HSE predicts that Mg5SrAs4 [P-3m1, #164] has a calculated energy gap of 1.66 eV.
HSE predicts that RuZr2HfN4 [P-6m2, #187] has a calculated energy gap of 0.00 eV.
When LaSe2 (P21/c) is measured, the band gap is 1.06 eV (film, optical transmission). BLYP gives LaSe2 [Immm, #71] a calculated energy gap of 1.10 eV.
HSE gives ZrHfSi2As2 [P4mm, #99] a calculated energy gap of 0.00 eV.